{"formula": "CsAc(CO₃)₂", "sg": "No. 15", "xc": "DFT (r2SCAN)", "E_form [eV per atom]": -2.31}
{"formula": "AlGeSbO₆", "sg": "No. 149", "xc": "a calculation of effective masses (r2SCAN on HSE06's structure, without spin-orbit coupling)", "remark": "or more", "splitting between the lowest and next conduction bands at the conduction band minimum [eV]": 5.00, "smallest r²SCAN direct gap between the first and second conduction bands near the band edge [eV]": 5.00}
{"formula": "KTa(BO3)2", "sg": "R-3", "xc": "DFT (r2SCAN)", "high-frequency dielectric constant ε_∞ (r2SCAN)": 3.17}
{"formula": "PdZr₂SeS₃", "sg": "No. 6", "xc": "DFT (r2SCAN)", "V/N [Å³/atom]": 21.7}
{"formula": "Li₂TiN₂", "sg": "No. 122", "xc": "r2SCAN+rVV10", "mass density [g/cc]": 2.85, "energy above the convex hull of competing phases [meV per atom]": 85, "energy of cohesion [eV per atom]": 4.74}
{"formula": "NaSn₂", "sg": "No. 191", "xc": "DFT (r2SCAN)", "V/N [Å³/atom]": 26.1, "experimental value": "NaSn2 (C2/m): volume 28.91 Å³/atom (150 K, diffraction)"}
{"formula": "AlB2-type CrB₂", "sg": "No. 191", "xc": "DFT (r2SCAN)", "mass density [g/cc]": 5.21, "energy above the convex hull of competing phases [meV per atom]": -12, "energy of cohesion [eV per atom]": 5.64, "density of states at the Fermi level [per eV per atom]": 0.37, "experimental value": "density 5.2 g/cm³ (theoretical density)"}
{"formula": "Li₃SbSe₃", "sg": "No. 198", "xc": "hybrid DFT (HSE06)", "calculated bandgap [eV]": 2.36}
{"formula": "ReGa₂Ge", "sg": "No. 136", "xc": "DFT (r2SCAN)", "net magnetic moment μ [Bohr magnetons per atom]": 0.00}
{"formula": "Zr₃GeO₇", "sg": "No. 160", "xc": "DFT (r2SCAN)", "electronic dielectric constant": 5.61, "lowest Γ-point optical vibrational wavenumber [cm⁻¹]": 133, "maximum zone-center phonon frequency with LO-TO splitting [cm⁻¹]": 736}
{"formula": "Y₄CdCl₁₂", "sg": "No. 12", "xc": "an independent-particle absorption spectrum (r2SCAN+rVV10, shifted to HSE06's gap)", "birefringence at 589 nm": 1.004, "real refractive index (589 nm)": 2.65, "calculated absorption onset relative to the band gap [eV]": 0.88}
{"formula": "Y₃B₂", "sg": "No. 187", "xc": "DFT (r2SCAN)", "V/N [Å³/atom]": 20.1}
{"formula": "Na3TmHg2Pb2", "sg": "Pn-3m", "xc": "PBEsol, quasi-harmonic to first order", "average linear thermal expansion coefficient at 300 K (PBEsol) [ppm/°C]": 24.8, "PBEsol Grüneisen parameter γ at 300 K": 1.70, "PBEsol thermal pressure coefficient at 300 K [MPa/K]": 2.80}
{"formula": "Ni₃GaTe₂", "sg": "No. 194", "xc": "r2SCAN+rVV10", "current spin polarisation (positive for majority spin) [%]": 0.0, "r.m.s. velocity on the Fermi surface [10⁵ m/s]": 4.29, "min. plasma freq. over all directions [eV]": 1.62, "resistivity–mean free path product [10⁻¹⁶ Ω m²]": 14.4, "product of bulk resistivity and mean free path along the most favourable axis [10⁻¹⁶ Ω m²]": 10.2, "ρλ along the worst axis [10⁻¹⁶ Ω m²]": 77.1}
{"formula": "Ta₃H₂S₆", "sg": "No. 63", "xc": "optB86b-vdW", "net magnetic moment μ [Bohr magnetons per atom]": 0.00}
{"formula": "Au2BrF", "sg": "Cmm2", "xc": "r2SCAN+rVV10", "remark": "without LO-TO splitting", "maximum zone-center phonon frequency (no LO-TO splitting) [cm⁻¹]": 398}
{"formula": "Ca2PbH2", "sg": "I4/mmm", "xc": "DFT (r2SCAN)", "calculated bandgap [eV]": 0.00}
{"formula": "Hg₇Br₄", "sg": "No. 12", "xc": "r2SCAN+D4", "E_form [eV per atom]": -0.30}
{"formula": "TlCuSe", "sg": "No. 129", "xc": "hybrid DFT (HSE06)", "calculated bandgap [eV]": 0.39, "experimental value": "TlCuSe (P4/nmm): band gap 0.56 eV (polycrystal, doped, Arrhenius fit of Hall carrier density)"}
{"formula": "Hf₂Mo₃Zn", "sg": "No. 123", "xc": "DFT (r2SCAN)", "E_form [eV per atom]": -0.11}
{"formula": "Y2O3", "sg": "R-3c", "xc": "DFT (r2SCAN)", "mass density [g/cc]": 5.15, "energy above the convex hull of competing phases [meV per atom]": 50, "energy of cohesion [eV per atom]": 7.17, "experimental value": "Y2O3 (cubic, Ia-3): cohesive energy 7.27 eV per atom (atomization enthalpy at 298 K, thermochemical cycle); Y2O3 (cubic, Mn2O3 type, Ia-3): density 5.01 g/cm³ (X-ray cell dimensions)"}
{"formula": "LaNiAsN", "sg": "No. 129", "xc": "phonons alone in r2SCAN, at 300 K", "r2SCAN electron mean free path at 300 K [nm]": 4.8}
{"formula": "CuSiPS", "sg": "No. 31", "xc": "hybrid DFT (HSE06)", "calculated bandgap [eV]": 1.00}
{"formula": "Au₃TaTe₄", "sg": "No. 215", "xc": "DFT (r2SCAN)", "mass density [g/cc]": 8.56, "energy above the convex hull of competing phases [meV per atom]": -37, "energy of cohesion [eV per atom]": 3.66}
{"formula": "Ba₂CuIrN₂", "sg": "No. 47", "xc": "DFT (r2SCAN)", "V/N [Å³/atom]": 20.1}
{"formula": "MoPoO₄(SeO₃)", "sg": "No. 156", "xc": "r2SCAN+D4", "mass density [g/cc]": 5.55, "energy above the convex hull of competing phases [meV per atom]": 57}
{"formula": "Na3Cu4S4", "sg": "C2/m", "xc": "r2SCAN+rVV10", "V/N [Å³/atom]": 17.2, "experimental value": "Na3Cu4S4 (Pbam): volume 17.96 Å³/atom (diffraction)"}
{"formula": "Sc3Zr2S4", "sg": "P-3m1", "xc": "DFT (PBEsol)", "electrical resistivity of a square nanowire 8 nm wide at 300 K [uOhm cm]": 58.5}
{"formula": "CsZnPO4", "sg": "Pnma", "xc": "hybrid DFT (HSE06)", "calculated bandgap [eV]": 6.09}
{"formula": "WAlB MAB phase", "xc": "DFT (r2SCAN)", "Q_LSP (−ε′/ε″) at 450 nm": 0.00, "optical reflectance for 450 nm light [%]": 45, "ΔR between polarizations at 450 nm [points]": 10}
{"formula": "Sc₃ZnC", "sg": "No. 221", "xc": "DFT (r2SCAN)", "maximum on-site magnetic moment [μB]": 0.15, "saturation magnetisation μ_0M_s [T]": 0.11, "absolute DOS spin polarization at E_F [%]": 52, "energy of the lowest non-ferromagnetic order relative to the ferromagnetic state [meV per magnetic atom]": 12}
{"formula": "Cs₂LiAlCl₆", "sg": "No. 225", "xc": "DFT (PBEsol)", "mass density [g/cc]": 3.43}